Simulation summary

HSE06 hybrid DFT predicts that monoclinic scandium orthoniobate (space group C2/m, #12) has a theoretical VBM–CBM gap of 4.81 eV. As measured, ScNbO4 (P2/c) has an optical gap of 4.8 eV (from a fit with excitons, not a Tauc plot, at room temperature, by diffuse reflectance, on a powder). r2SCAN meta-GGA predicts that Ca3Ni7Cu2 (space group R-3m) has a d ln M/d ln V of 3.38 and an incompressibility K of 112 GPa. r2SCAN+rVV10 gives monoclinic BaRhPtBi2 (space group P21/m, #11) a density of states at the Fermi level of 0.56 per eV per atom. r2SCAN meta-GGA predicts that cubic ordered Hf0.5Zr0.5Zn2 (space group F-43m, #216) has a G-modulus of 74.7 GPa, a Young's modulus E of 185 GPa, a Poisson's ratio (μ) of 0.24, a density of 8.99 g/cm^3, an incompressibility K of 118 GPa and an elastic anisotropy (universal index) of 0.01. r2SCAN shifted to the HSE06 gap gives monoclinic LaAuO3 (space group P21/m, #11) a refractive index n (λ → ∞) of 2.18, an ε_inf of 4.74, an index of refraction at 589 nm of 2.25, a zero-frequency electronic birefringence Δn(0) of 0.221, an optical anisotropy Δn (589 nm) of 0.260 and an Abbe value of 21. r2SCAN meta-GGA predicts that monoclinic La2PtGa (space group P21/m, #11) has an elastic constant C44 of 22.1 GPa, an elastic constant C55 of 11.6 GPa, an elastic constant C66 of 26.4 GPa, an elastic constant C15 of 1.1 GPa, an elastic constant C25 of 6.8 GPa and an elastic constant C35 of 8.1 GPa. r2SCAN meta-GGA gives FeNi6Cu (space group P4/mmm) a G-modulus of 95.7 GPa, a Young's modulus E of 249 GPa, a Poisson's ratio (μ) of 0.30, a density of 9.10 g/cm^3, an incompressibility K of 209 GPa and an elastic anisotropy (universal index) of 1.1. HSE06 hybrid DFT predicts that orthorhombic lanthanum ditelluride (space group Immm, #71) has a theoretical VBM–CBM gap of 0.43 eV. r2SCAN+rVV10 gives monoclinic RbCaTaS4 (space group P21/m, #11) an effective mass of holes in the b direction of 0.56 mₑ, an effective mass of holes at 7° to the a-axis of 5.0 mₑ and a hole effective mass at 7 degrees from the direction perpendicular to the ab plane of 13 mₑ. r2SCAN meta-GGA gives Ni5CuAl2 (space group I4/mmm) a L* of 84, a CIELAB a* (+ red, − green) of -1, a CIELAB yellow-blue coordinate b* of 7 and a colour coordinate C* (CIELAB) of 7. r2SCAN meta-GGA gives tetragonal Sc3Ru2Ga (space group P4/mmm, #123) a real part ε_1 of the complex permittivity for 633 nm light of 2.9 and an imaginary part of the relative permittivity at 633 nm of 16. r2SCAN meta-GGA predicts that tetragonal SrPdAuGa2 (space group P4/nmm, #129) has a ratio of absorption cross-section to particle volume for a small sphere suspended in water at wavelengths of 400 to 700 nm of 27 μm²/μm³ and a ratio of absorption cross-section to particle volume for a small sphere suspended in water at wavelengths of 700 to 1350 nm of 4.0 μm²/μm³. r2SCAN meta-GGA predicts that tetragonal Y2TiNbGe2 (space group P-4m2, #115) has a d ln M/d ln V of -0.09 and an incompressibility K of 98.3 GPa. r2SCAN+rVV10 gives monoclinic C12H13BrO2 (space group C2, #5) an elastic constant C11 of 17.2 GPa, an elastic constant C12 of 10.5 GPa, an elastic constant C13 of 10.3 GPa, an elastic constant C22 of 14.9 GPa, an elastic constant C23 of 8.6 GPa and an elastic constant C33 of 25.3 GPa. r2SCAN shifted to the HSE06 gap gives monoclinic Na3Sc2IrO6 (space group C2/m, #12) a n(589 nm, E ⊥ ab) of 1.91, an a-axis refractive index at 589 nm of 2.10 and an index of refraction along b at a wavelength of 589 nm of 2.11. r2SCAN meta-GGA gives orthorhombic Ta4AlC2 (space group Cmcm, #63) a mean atoms-in-molecules (AIM) charge on Ta of 1.01 e, a mean atoms-in-molecules (AIM) charge on Al of 0.01 e and a mean atoms-in-molecules (AIM) charge on C of -2.02 e.